DFT results

Within PET-OMat-S (machine-learned potential), trigonal MgZnMo2N4 in P-3m1 is found to have a cell volume per atom of 10.0 A^3/atom.
Within r2SCAN, rhombohedral HgB2GeO6 in R-3 is found to have a cell volume per atom of 10.1 A^3/atom.
Within PBEsol, tetragonal Ba4Rh2AgAuN2 in P4/mmm (P4/mmm-type order, 100% pairs of dissimilar atoms) is found to have a cell volume per atom of 24.1 A^3/atom.
orthorhombic CrMn3Ni2 in Amm2 (biaxially strained by +2.4% in the (001) plane) was studied in PET-OMAD-S (machine-learned potential), where its cell volume per atom equals 10.6 A^3/atom.
tetragonal Ta2RuCo in P4/mmm (pressurized to 4 GPa) was studied in PBEsol, where its cell volume per atom equals 14.5 A^3/atom.
Within r²SCAN+rVV10, trigonal MoSTe in P3m1 is found to have a cell volume per atom of 21.6 A^3/atom.
Within PET-MAD-S 1.6+D3(BJ) (machine-learned potential), orthorhombic AgAlO2 (silver aluminate) in Pna21 (biaxially strained by -1% in the (001) plane) is found to have a cell volume per atom of 12.5 A^3/atom. In experiments on unstrained AgAlO2 (Pna21), the volume is 12.73 Å³/atom (diffraction).
Within r²SCAN+rVV10, cubic PtN2 (platinum pernitride) in Pa-3 (biaxially strained by -1.5% in the (111) plane) is found to have a cell volume per atom of 9.2 A^3/atom.
Within LDA, tetragonal Na2GaH5 in P4/mmm is found to have a cell volume per atom of 11.4 A^3/atom.
Within PBEsol, orthorhombic Sr2Au3Ag4 in Fmmm (+0.75% uniaxial strain parallel to [001]) is found to have a cell volume per atom of 21.0 A^3/atom.
trigonal W2SSe3 in P3m1 was studied in GFN1-xTB (tight binding), where its cell volume per atom equals 18.3 A^3/atom.
orthorhombic TaCu6Al5 in Cmmm was studied in PET-OMAD-S (machine-learned potential) (remark: doubtful: it relaxed to a cell whose proportions differ from the given one's by over 8%), where its cell volume per atom equals 13.3 A^3/atom.
Within AM05, Sr2PtAuAl12 in I4/mmm is found to have a cell volume per atom of 19.9 A^3/atom.
NiSi in Pmmm was studied in PBEsol, where its cell volume per atom equals 11.0 A^3/atom. In the lab, NiSi (Pnma) shows a volume of 12.10 Å³/atom (diffraction).
C5H3BrN2Te2 in P1 (at 4 GPa) was studied in HSE06+D3, where its cell volume per atom equals 13.9 A^3/atom.
Within PBEsol, NiO in Pm-3m (remark: not the ground state; doubtful: the cell isn't fully relaxed) is found to have a cell volume per atom of 8.2 A^3/atom. In the lab, NiO (Fm-3m) shows a volume of 9.08 Å³/atom (diffraction).
Within PBEsol, trigonal Ba2PbScTi2O9 in P-3m1 is found to have a cell volume per atom of 13.0 A^3/atom.
Within HSE06, monoclinic Cs2ZnSnTeSe3 in Cm is found to have a cell volume per atom of 35.0 A^3/atom.
rhombohedral V4TiC5 in R-3m (pressurized to 3 GPa) was studied in PET-MAD-S 1.6 (machine-learned potential), where its cell volume per atom equals 9.1 A^3/atom.
tetragonal La2Ga2In2O in I4/mmm was studied in HSE06, where its cell volume per atom equals 24.6 A^3/atom.
Within r2SCAN, rhombohedral Hf5C4N in R-3m is found to have a cell volume per atom of 12.3 A^3/atom.
Within PET-OMAD-S (machine-learned potential), orthorhombic Rb2WClI2Br3 in Fmm2 is found to have a cell volume per atom of 33.0 A^3/atom.
trigonal Pt3Pd2Cu in P-3m1 (pressurized to 9 GPa) was studied in r2SCAN, where its cell volume per atom equals 14.1 A^3/atom.
Within PBEsol, MoPd2Cu in I4/mmm is found to have a cell volume per atom of 13.8 A^3/atom.